According to r2SCAN, ThRu2GeP in I4mm has a magnetic moment of 0.0 μ_B/atom.

At the r²SCAN+rVV10 level, the (0001) surface of CsCe2N3 in P-3m1 shows an IP of 1.0 eV.

According to r2SCAN, Ba2ZnF6 in Cmce has a formation enthalpy of -3.7 eV atom⁻¹.

At the DFT code (PBE) level, Ca/H/1-layer Si/GaP(110) shows an n-type Schottky barrier height of 1.09 eV, a log10 DOS at mid-gap of 13.83 per eV and cm², an interface separation work (W_sep) of 2.08 J/m2 and a Fermi-level pinning factor S of 0.20.

At the r2SCAN level, CaRh2B2 in Fddd shows an average volume per atom of 14 A^3/atom. Measurements on it find a volume of 14.29 Å³/atom (diffraction).

According to r2SCAN, Mg3Ni2Rh2Sn5 in R3m has a formation enthalpy of -0.3 eV atom⁻¹.

According to r2SCAN, TbIr2B2 in Fddd has a formation enthalpy of -0.9 eV atom⁻¹.

According to HSE06, with the vacuum from r²SCAN+rVV10, the InGaS3 (100) surface in Cmc2_1 has a HSE06 ionisation potential (IP) of 7.01 eV and a depth of the HSE06 conduction band minimum below the vacuum level of 4.23 eV.

At the VASP (PBEsol) level, Si:Al ([Al] = 4×10¹³ cm⁻³, strain ε = +0.33%) (remark: the next with an even envelope) shows an energy separation to the next level of 22.2 meV.

At the r2SCAN level, BaRu3C in Pm-3m shows a magnetic moment of 0.0 μ_B/atom.

According to r2SCAN, tetrataenite (FeNi) has a maximum magnetic moment on an individual atom of 2.95 Bohr magnetons, a magnetic polarization J of 1.84 T, an absolute spin polarisation at the Fermi level of 55 % and an energy advantage of parallel spin alignment over the best alternative arrangement of 137 meV per magnetic atom. In experiments on FeNi (alloy, Fm-3m), the ordered moment is 2.6 μB (for Fe, neutron diffuse scattering). In experiments on FeNi (fcc, Fm-3m), the saturation magnetisation is 1.6 T.

According to r2SCAN, LaIrSb in Pnma has a magnetic moment of 0.0 μ_B/atom.

At the r2SCAN level, Ti3NiCu2 in P4/mmm shows a density of 6.47 g/cm3, an energy relative to the most stable decomposition products of 67 meV/atom, an E_coh per atom of 4.58 eV atom⁻¹ and a DOS at the Fermi level of 0.73 per eV per atom.

According to r2SCAN, D03 NdMg3 has a formation enthalpy of -0.1 eV atom⁻¹.

At the PBE level, hydrogen at 455 °C in copper with 1000 ppm added titanium shows a migration energy of 0.355 eV and a trap binding energy of 0.177 eV.

According to r²SCAN+rVV10, ThPt3B in P4mm has a magnetic moment of 0.0 μ_B/atom.